With LDA+U, we obtain for FeAuF6 in R-3 ((10-10)-plane biaxial strain: +1.6%) a largest spin moment on one atom of 4.132 μB. With HSE06, we obtain for Tl2MoCl6 in Fm-3m a largest spin moment on one atom of 1.794 μB. In the lab, unstrained ScSbNi2O6 (R3) shows an ordered moment of 1.72 μB (for Ni, 4 K, neutron powder diffraction). With r²SCANh, we obtain for ScSbNi2O6 in R3 (-1.5% biaxial strain in (11-20), no Poisson relaxation) (remark: not the ground state) a largest spin moment on one atom of 1.706 μB. Calculations on TiMnRhSn in F-43m (lattice fixed to that of TiMnCoSn) with r2SCAN yield a largest spin moment on one atom of 0.000 μB. Calculations on alpha-oxygen (under 3 GPa) with rev-vdW-DF2 yield a largest spin moment on one atom of 0.813 μB. With HSE06, we obtain for YOsH6 in R-3m (remark: doubtful: the result may have an error that comes from the set-up or the analysis) a largest spin moment on one atom of 0.451 μB. With mBEEF, we obtain for PrSF in P4/nmm a largest spin moment on one atom of 1.920 μB. With LDA, we obtain for NbCoPb in F-43m (lattice fixed to that of NbIrPb) a largest spin moment on one atom of 0.000 μB. With r²SCAN0, we obtain for VIn3O4Cl4 in Fmm2 a largest spin moment on one atom of 1.672 μB. With r²SCANh, we obtain for Ca5VO6 in C2/m (remark: not the ground state) a largest spin moment on one atom of 2.452 μB. Calculations on CaNi4O8 in R-3m (ε_[0001] = -1%, uniaxial) with HISS yield a largest spin moment on one atom of 1.749 μB, an energy relative to the unstrained cell of 0.536 meV/atom and a uniaxial stress, positive in tension of -1.446 GPa. With HSE06, we obtain for Ca2CoO3 in P-3m1 (lattice fixed to that of Ca2MnO3) a largest spin moment on one atom of 2.735 μB. Calculations on Ag2CoSn in P6_3/mmc with r2SCAN (remark: doubtful) yield a largest spin moment on one atom of 1.532 μB. Calculations on CsNdS2 in P6_3/mmc (under 2 GPa) with LDA+U yield a largest spin moment on one atom of 2.957 μB. With r²SCAN+D3(BJ)-ATM, we obtain for Ba2RuAlO6 in Fm-3m (+4.5% shear strain between [110] and [001]) (remark: not the ground state) a largest spin moment on one atom of 1.681 μB, an energy relative to the unstrained cell of 10.45 meV/atom and a shear stress of 6.083 GPa. With mTASK, we obtain for NaGdSe2 in R-3m (-2.4% biaxial strain in (0001), no Poisson relaxation) a largest spin moment on one atom of 6.802 μB. With r2SCAN, we obtain for CaMn2NAs in Cmcm a largest spin moment on one atom of 3.309 μB. With mTASK, we obtain for potassium hexafluoroiridate(V) in R-3m a largest spin moment on one atom of 1.431 μB. Calculations on CaRuO4 in I41/a with PBEsol yield a largest spin moment on one atom of 0.796 μB. Calculations on Mo6CoCu in Pm-3 with AM05+SOC (remark: doubtful) yield a largest spin moment on one atom of 0.554 μB. Calculations on BaCu3O4 in Cmmm (ε_[001] = +1.5%, uniaxial) with HSE06 (remark: doubtful) yield a largest spin moment on one atom of 0.646 μB. With HISS, we obtain for MgV2O5 in Cmcm a largest spin moment on one atom of 0.792 μB. With mBEEF, we obtain for V3GaO8 in Cm (ε_[010] = -1.2%, uniaxial) a largest spin moment on one atom of 1.045 μB. With OFR2, we obtain for Zn5NiO6 in C2/m (+4.5% shear strain between [100] and [010]) a largest spin moment on one atom of 1.561 μB.